Computed values

Crystal, Space group, System, Method, Remark, Calculated band gap [eV], observed
Ca3 In3 Sn2(110) surface, Cmcm, 8.7-Å-thick slab, HSE06, -, 0.00, -
Cl1 Cr2 I1 Se2, Pmm2, -, HSEsol, -, 0.87, -
Bi1 Te2 Y3(010) surface, C2/m, 13.0-Å-thick slab, r2SCAN, -, 0.00, -
Ca3RhCu, Pmmn, "(100) surface, 12.6 Å film", r2SCAN+SOC, -, 0.00, -
Ni4 Si2 Zr3(10-10) surface, P-62m, 5.4-Å-thick slab, PBEsol, -, 0.00, -
Ge1 Mn2, -, "(10-10) thin film, with a thickness of about 14 Å", HSEsol, -, 0.00, -
Cd1 In3 P3 Se3 Zn2, Cm, -, GW (G₀W₀@PBEsol), -, 1.40, -
K2 S3(100) surface, Cmc2_1, 3.6-Å-thick slab, LDA, -, 1.72, -
In1 Ti3(111) surface, Pm-3m, 7.1-Å-thick slab, HSE06, -, 0.00, -
C2 Nb3 P2 Ti1, P3m1, -, HSE12s, -, 0.00, -
Al3 Zn1(010) surface, C2/m, 8.4-Å-thick slab, r2SCAN, -, 0.00, -
Mo1 O12 W3, Cm, -, HSE06, -, 2.53, -
Co2 Ge4 Hf3, C2/m, -, PBEsol+DMFT, -, 0.00, -
Cd6 S1 Se5(100) surface, Cmmm, 8.4-Å-thick slab, HSE06, doubtful, 0.22, -
Al8 As8 Ga1 In1 Sb2, Pm, -, CAM-B3LYP, -, 3.84, -
Mg4La4N4SO3, Cm, -, vdW-DF2, -, 0.90, -
Cu1 Sb1 Sn1(11-20) surface, P3m1, 8.1-Å-thick slab, HSE06, -, 0.00, -
Cr1 Hf4 N4, I4/m, -, r2SCAN, -, 0.00, -
Ag3 Au1 Rh2 Zn6, I4mm, -, AM05, -, 0.00, -
O4 Sc4 Se4 Ti1(110) surface, C2/m, 10.1-Å-thick slab, PBEsol, -, 0.46, -
MgLaIrSi2, I-4m2, -, HSE03, -, 0.00, -
Ag1 Sn6 Sr1, P4/mmm, -, TM, -, 0.00, -
C3 Ta1 Ti3, Cmcm, -, r2SCAN, -, 0.00, -
Ti2WCu, P4/mmm, "(110) surface, 8.9 Å film", r2SCAN, -, 0.00, -
Al1 Cu2(10-10) surface, P-3m1, 14.2-Å-thick slab, r2SCAN, -, 0.00, -
B1 N1 Ti2(001) surface, Cmcm, 4.5-Å-thick slab, r2SCAN, -, 0.00, -
Al3 In2 P4 Sb1(010) surface, Cm, 6.1-Å-thick slab, r2SCAN, -, 0.79, -
zircon-type ScVO4, I4_1/amd, -, DD-r2SCANH, -, 4.81, "optical gap 3.49 eV (77 K, lowest band of the luminescence excitation spectrum)"
Fe2CoPtNi2, P4mm, "(110) surface, 3.6 Å film", HISS, -, 0.00, -
Sr2UCoO6, Fm-3m, -, HSE06, doubtful, 0.00, -
Se1 Sn1, -, "(110) thin film, with a thickness of about 8 Å", HSE03, -, 0.96, -
Ba1 Cs2 I4, C2/m, -, HISS, -, 4.71, -